{"compound": "TiTc₃", "space_group": "Fm3̄m", "method": "DFT (r2SCAN)", "volume per atom [Å3/atom]": 15}
{"compound": "pyrochlore Y₂Mn₂O₇", "method": "r²SCAN+U", "ΔHf [eV/atom]": -2.9}
{"compound": "AgI8Br", "space_group": "C2", "method": "r²SCAN+rVV10", "ΔHf [eV/atom]": -0.1}
{"compound": "B20 NiSi", "space_group": "P213", "lab value": "NiSi (Pnma): formation enthalpy = -85.772 kJ/mol, or -0.44448 eV/atom", "method": "DFT-PBE", "ΔHf [eV/atom]": -0.4}
{"compound": "KAg₂BS₃", "space_group": "Cmc2₁", "method": "r²SCAN+rVV10", "density ρ [g/cm^3]": 4.26, "E_hull (compound itself excluded from the hull) [meV atom⁻¹]": 25, "cohesive energy of the solid [eV/atom]": 3.86}
{"compound": "Bi₂O₂(TeO₃)", "space_group": "Cm", "method": "r²SCANh", "ΔHf [eV/atom]": -1.2}
{"compound": "IrO₂F₂", "space_group": "P2₁/c", "method": "r²SCAN+rVV10", "net magnetization [μB/atom]": 0.0}
{"compound": "UIrPN", "space_group": "P4/nmm", "method": "DFT (r2SCAN)", "remark": "the magnetic order is undecided", "net magnetization [μB/atom]": 0.0}
{"compound": "Lu₂Se₃ (lutetium(III) selenide)", "space_group": "Pnma", "method": "hybrid DFT (HSE06)", "calculated direct band gap [eV]": 1.18}
{"compound": "Lu₂Ni₆B", "space_group": "Fm3̄m", "method": "DFT-PBE", "volume per atom [Å3/atom]": 13}
{"compound": "LiCaCu2P2", "space_group": "P-3m1", "method": "DFT (r2SCAN)", "net magnetization [μB/atom]": 0.0}
{"compound": "RhIrO₄", "space_group": "P4̄2₁m", "method": "DFT (r2SCAN)", "remark": "the magnetic order is undecided", "site magnetic moment (max.) [μB]": 0.19, "net magnetization [T]": 0.00, "abs(P(EF)) [%]": 0.0}
{"compound": "GdTaB₃", "space_group": "P2₁/m", "method": "DFT-PBE", "net magnetization [μB/atom]": 0.0}
{"compound": "ErCuSn", "space_group": "P6₃mc", "method": "DFT-PBE", "remark": "4f moments left out", "net magnetization [μB/atom]": 0.0}
{"compound": "Cs₄Pb₄Sn₅", "space_group": "I4mm", "method": "DFT-PBE", "density ρ [g/cm^3]": 5.16, "cohesive energy of the solid [eV/atom]": 2.58}
{"compound": "ScIn3", "space_group": "I4/mmm", "method": "DFT (r2SCAN)", "density ρ [g/cm^3]": 7.09, "E_hull (compound itself excluded from the hull) [meV atom⁻¹]": 13, "cohesive energy of the solid [eV/atom]": 3.19, "DOS(EF) [per eV per atom]": 0.44}
{"compound": "MgCoRh₂", "space_group": "Fm3̄m", "method": "DFT-PBE", "site magnetic moment (max.) [μB]": 2.22, "net magnetization [T]": 0.75, "abs(P(EF)) [%]": 81, "magnetic energy difference ΔE = E_other − EFM (lowest-energy other order) [meV per magnetic atom]": 46}
{"compound": "MnV2O7", "space_group": "R-3", "method": "DFT (r2SCAN)", "net magnetization [μB/atom]": 0.0}
{"compound": "AgPb₄O₄Cl", "space_group": "P4/n", "lab value": "volume = 21.02 Å³/atom (diffraction)", "method": "DFT-PBE", "volume per atom [Å3/atom]": 24}
{"compound": "LuScFe₃Co", "space_group": "R3̄m", "method": "DFT (r2SCAN)", "site magnetic moment (max.) [μB]": 2.61, "net magnetization [T]": 0.89, "abs(P(EF)) [%]": 2, "magnetic energy difference ΔE = E_other − EFM (lowest-energy other order) [meV per magnetic atom]": 181}
{"compound": "Fe₃V₃O₁₀", "space_group": "P1̄", "method": "r²SCAN+U", "ΔHf [eV/atom]": -2.1}
{"compound": "low-temperature monoclinic Sr₃Cr₂O₈", "system": "double counting: following, kelvin: 600", "method": "PBEsol+DMFT at 600 K", "magnetic-ion contribution to the states at the poorer edge of that gap [%]": 0.0}
{"compound": "Tl₇Cu₂F₁₁", "space_group": "Amm2", "method": "DFT (r2SCAN)", "volume per atom [Å3/atom]": 19}
{"compound": "K4LiIO6", "space_group": "C2/m", "method": "DFT (r2SCAN)", "net magnetization [μB/atom]": 0.0}